Calculated properties

In experiments on C10H10Br4I2N2O2U (P-1), the volume is 16.79 Å³/atom (293 K, diffraction). Calculations on C10H10Br4I2N2O2U [P-1] with r²SCAN+rVV10 yield a volume of 16 Å³ per atom. With r²SCAN+U, we obtain for Ca2TiTaO6 [P21/m] a quadrupole coupling size (Ta) of 1439 MHz and a highest NQR line (Ta) of 308 MHz. With HSE06, we obtain for NiAgF₅ [C2/c] a sizes of the largest moments within atomic spheres (Ni) of 1.71 μB. With r²SCAN+rVV10, we obtain for LiCl₂F₈ [C2/c] a mean Bader charge (Li) of 0.93 e, a mean Bader charge (Cl) of 1.43 e and a mean Bader charge (F) of -0.47 e. With r2SCAN, we obtain for Pd₆ZrSb [P4/mmm] a mean Bader basin volume (Zr) of 12.4 Å³, a mean Bader basin volume (Pd) of 16.5 Å³ and a mean Bader basin volume (Sb) of 17.7 Å³. With r2SCAN, we obtain for purple plague (AuAl2) [Fm-3m] a unscreened plasma energy of free electrons of 7.72 eV, a lowest plasmon of 2.23 eV, a width of clear window above plasmon of 0.00 eV, a plasmonic quality −ε1/ε2 at 633 nm of 2.7, a sunlight absorbed by an opaque piece of 29 % and a daylight through a 10 nm film of 73 %. With r2SCAN, we obtain for MnMo₈ [I4/mmm] a plasma frequency of 3.76 eV, a rms Fermi velocity of 3.59 ×10⁵ m/s, a resistivity times mean free path of 14.7 ×10⁻¹⁶ Ω m², a lowest plasma frequency of 3.50 eV, a highest plasma frequency of 4.22 eV and a resistivity times mean free path along best axis of 11.7 ×10⁻¹⁶ Ω m². Calculations on NiCuS₂ [Cmc2₁] with r2SCAN yield an elastic constant (C11) of 157 GPa, an elastic constant (C12) of 49.9 GPa, an elastic constant (C13) of 41.9 GPa, an elastic constant (C22) of 158 GPa, an elastic constant (C23) of 83.2 GPa and an elastic constant (C33) of 136 GPa.